Y2AuPd3 (space group P4mm), under uniaxial strain of +1.5% in the [100] direction by HISS -> average volume per atom 19.7 Å3/atom
Y5Ga3N8 (space group C222) by GGA-PBEsol -> hole effective mass (harmonic mean over directions) 0.425 m₀, median photon energy of the optical transitions 4.649 eV
SrLi2Se2 (space group C2/c) by DD-r2SCANH -> computed bandgap 4.55 eV
Ag2TeBr6 (space group R-3), R-3-type order, 33% pairs of dissimilar atoms by rev-vdW-DF2 -> near-Fermi-level density of states (DOS, window half-width ≈ 0.4 eV) 0.773 states/eV per atom, relative energy vs. the R-3 ordering with 67% heteroatomic pairs 168.2 meV per atom
Sr2Au2CoO2Se2 (space group I4/mmm) by HSE06 -> magnetic moment 0.32 μB/atom
Ti5Ga (space group Cmmm) by PBEsol+SOC -> computed bandgap 0.00 eV
La2SnN2Se2 (space group I4/mmm) by GGA-PBEsol -> average volume per atom 19.4 Å3/atom
cubic sodium tantalate by LDA (VWN) (remark: doubtful) -> me* 0.39 m₀
C6H22Br4N2Sn (space group P-1), at a pressure of 4 GPa by EV93 -> computed smallest valence-to-conduction band gap at the same k-point 4.535 eV
Ba3ZnTaNbO9 (space group P3m1) by MACE-MPA-0 (machine-learned potential) -> elastic constant C44 48.03 GPa, Poisson's ratio (Hill) 0.304, longitudinal sound speed in the polycrystalline material 5.463 km/s, polycrystalline transverse sound velocity 2.899 km/s, Debye characteristic temperature from elastic data 397.4 K
NaCdF3 (space group Pm-3m) by GGA-PBEsol -> me* 0.46 m₀
In2Ti2O7 (space group C2/m) by SevenNet-l3i5 (machine-learned potential) -> minimum optical phonon frequency ω_min at the Γ point (imaginary modes negative) 101.0 cm⁻¹
Au2InBi2 (space group P63/mmc) by r²SCAN -> formation energy per atom -0.04 eV/atom
potassium thioarsenate (space group I-43m), same cell size and shape as Rb3AsS4 by HSE06 -> me* 0.47 m₀
ordered Ta0.5Nb0.5Re2Mo (space group P-4m2) by PET-OMat-S (machine-learned potential) -> bulk modulus K 272 GPa
NiAu2 (space group C2/m) by HSE06 -> computed bandgap 0.00 eV
Cu2AuSn (space group Cmmm), same cell size and shape as Cu2InSn by LDA (VWN) -> computed bandgap 0.00 eV
PdMn2B (space group Cmcm) by GGA-PBEsol (remark: not the ground state) -> formation energy per atom -0.15 eV/atom
Y2MgAl (space group P4/mmm) by HSE06 -> near-Fermi-level density of states (DOS, window half-width ≈ 0.2 eV) 0.355 states/eV per atom, mean magnitude of the group velocity on the Fermi surface 5.358 10⁵ m/s
zircon-type ScVO4 (space group I41/amd), +3% biaxial strain in the (001) plane by mBJ -> computed smallest valence-to-conduction band gap at the same k-point 3.725 eV [expt.: unstrained ScVO4 (I41/amd): optical gap = 3.49 eV (77 K, lowest band of the luminescence excitation spectrum)]
LaIrFeB2 (space group I-4m2), same cell size and shape as ScIrFeB2 by LDA -> computed bandgap 0.00 eV
Mn2Au5 (space group C2/m), ferromagnetic configuration by SCAN+rVV10 -> near-Fermi-level density of states (DOS, window half-width ≈ 0.4 eV) 0.290 states/eV per atom, spin polarisation of the electronic states near the Fermi level -5.67 %, maximum local spin moment 4.166 μ_B
CoAu3In4 (space group P-3m1) by LDA -> average volume per atom 19.9 Å3/atom
ordered TiTaSe3.5Te0.5 (space group Pm) by HSE06+D3(BJ) -> computed bandgap 0.00 eV
ZnTiH6 (space group R-3m) by r²SCAN -> average volume per atom 6.4 Å3/atom
Co2NiPt3 (space group P3m1) by MACE-MPA-0 (machine-learned potential) -> minimum optical phonon frequency ω_min at the Γ point (imaginary modes negative) 33.00 cm⁻¹
Nb3Mo3GaGe (space group R3) by r²SCAN -> formation energy per atom -0.29 eV/atom
C10H10Cl4N2Pt (space group C2/m), at a pressure of 3 GPa by r2SCAN+rVV10+SOC -> me* 2.12 m₀
KMg4Bi3 (space group P4/mmm) by HSE06 -> computed bandgap 0.91 eV
Sr2TeI2 (space group P-3m1) by r2SCAN+D3(BJ) -> a-axis lattice constant 4.742 angstrom, unit-cell edge length c 10.84 angstrom, crystallographic density Dx 4.378 g/cc, average nearest-neighbor distance 3.292 angstrom
NbIr2 (space group P6/mmm) by HSE06 -> average volume per atom 15.4 Å3/atom
ordered In0.875Ga0.125Sb (space group P-4m2), under uniaxial strain of -1.6% in the [110] direction by r²SCAN -> average volume per atom 34.3 Å3/atom